r2SCAN predicts that Re$_2$U (Fd$\bar{3}$m) (remark: doubtful) has an atomic volume of 18.2 A^3/atom. In experiments on Re2U (P63/mmc), the volume is 18.24 Å³/atom (diffraction).
rVV10 predicts that WHfSeTe$_3$ (Pm) has a B$_0$ of 34 GPa.
r2SCAN gives AlMo$_2$Ti$_3$ (P4/mmm) a N(E) within ~0.2 eV of E$_F$ of 0.953 states/eV per atom.
MACE-MPA-0 (machine-learned potential) gives GaPt$_6$Ta (Amm2) a G$_H$ of 81.03 GPa, a Hill-averaged Young's modulus of 218.8 GPa, a largest normal-mode wavenumber at the simulation cell's Brillouin-zone center of 190.0 cm^-1, a configurational energy (P4/mmm ordering taken as zero) of 10.09 meV/atom, an isotropic Poisson ratio (VRH) of 0.350 and a polycrystalline P-wave velocity of 4.308 km/s.
r2SCAN predicts that TiSe2 (P42/mnm) has a density of 5.009 g/cm^3, a mean nearest-neighbour distance of 2.492 Å, a lattice parameter along the a axis of 6.182 Å, a unit cell dimension c of 3.571 Å and a mean distance between the selenium site and the 3 closest atoms of 2.539 Å. When TiSe2 (hexagonal, P-3m1) is measured, the density is 5.26 g/cm³.
OFR2 predicts that IrNi$_5$Co (I4mm) (remark: doubtful: it includes the strain energy of another functional's geometry) has a formation enthalpy of 0.06 eV per atom.
PET-OMat-S (machine-learned potential) predicts that ordered Cs$_{0.5}$K$_{2.5}$P (P3m1) has a formation enthalpy of -0.21 eV per atom.
rev-vdW-DF2 gives VWTa$_2$S$_8$ (P3m1) (remark: doubtful) a N(E) within ~0.4 eV of E$_F$ of 0.459 states/eV per atom and a spin polarisation of the electronic states near the Fermi level of -8.95 %.